Computed values

Within HSE06+D3(BJ), C16H6Cl2N4 in P21/c is found to have an electron band mass of 2.65 mₑ.

Au2PtLa in C2/c (under 4.5 GPa) was studied in r2SCAN+rVV10, where its density of electronic states g(E) within roughly 0.2 eV on either side of the Fermi level equals 0.375 states/eV per atom.

Within HSE, HgZnMg2SSe3 in Pm is found to have a calculated smallest direct gap of 1.847 eV and a directional harmonic mean hole mass ⟨1/mh*⟩⁻¹ of 0.372 mₑ.

IrSeSO8 in Cm was studied in rev-vdW-DF2, where its average distance from the Ir site to its 6 nearest neighbors equals 2.020 Å.

C10H10Fe in P21/c (at 2 GPa) was studied in r2SCAN+D3(BJ), where its calculated band gap equals 3.07 eV.

YAu5S4 in P-1 was studied in HSE, where its calculated smallest direct gap equals 1.500 eV.

V2ErRb3O8 in P-3m1 was studied in GGA-PBEsol (remark: not the ground state; doubtful: a reported test of magnetic order or of stability may not show what is said of it), where its calculated band gap equals 0.63 eV.

SrCdPBr in R3m was studied in GGA-PBEsol (remark: doubtful), where its directional harmonic mean hole mass ⟨1/mh*⟩⁻¹ equals 0.346 mₑ.

GaInPt4Y2 in P-3m1 was studied in LDA (VWN), where its density of electronic states g(E) within roughly 0.2 eV on either side of the Fermi level equals 0.506 states/eV per atom.

Within GGA-PBEsol, Ni3Pt2Co3Fe8 in Amm2 (biaxially strained by +1.6% in the (100) plane, cell otherwise fixed) is found to have a density of electronic states g(E) within roughly 0.4 eV on either side of the Fermi level of 1.011 states/eV per atom, a spin polarization near the Fermi level of -44.76 %, a largest local magnetic moment (spin contribution) of 2.728 μB, a strain energy per atom of 8.672 meV per atom and an average of the two in-plane principal stresses (tension taken as positive) of 7.172 GPa.

Within optB88-vdW, CaHOBr in P6_3mc is found to have a Voigt–Reuss–Hill shear modulus of 20.13 GPa, a VRH Young's modulus of 52.44 GPa, a stiffness matrix element C11 of 81.41 GPa, a stiffness matrix element C12 of 36.56 GPa and a stiffness matrix element C13 of 25.57 GPa.

Within GGA-PBEsol, CeCoAs2 in P4/nmm is found to have a ρ_calc of 7.989 g/cm3, an average nearest-neighbor distance of 2.604 Å, a lattice constant a of 3.902 Å, a unit cell dimension c of 9.528 Å and an average distance from the Co site to its 8 nearest neighbors of 2.548 Å.

Within HSE, TaNi6As in P4/mmm (remark: doubtful: it includes the strain energy of another functional's geometry) is found to have a formation enthalpy of -0.22 eV atom⁻¹.

Within PBEsol+DMFT, TiGe2 in P6222 is found to have a calculated band gap of 0.00 eV. When TiGe2 (Fddd) is measured, the band gap is 0 eV (metallic, no gap).

Sc4TeSe5 in C2 (uniaxial strain ε = +2.4% along [100]) was studied in DFT-LDA, where its calculated band gap equals 0.81 eV.

Within MACE-MPA-0+D3(BJ) (machine-learned potential), Ruddlesden–Popper Ti2Sr3O7 in I4/mmm (+0.75% (100) biaxial strain) is found to have a V/N of 13.1 Å³/atom. In experiments on unstrained Ti2Sr3O7 (I4/mmm), the volume is 12.92 Å³/atom (diffraction).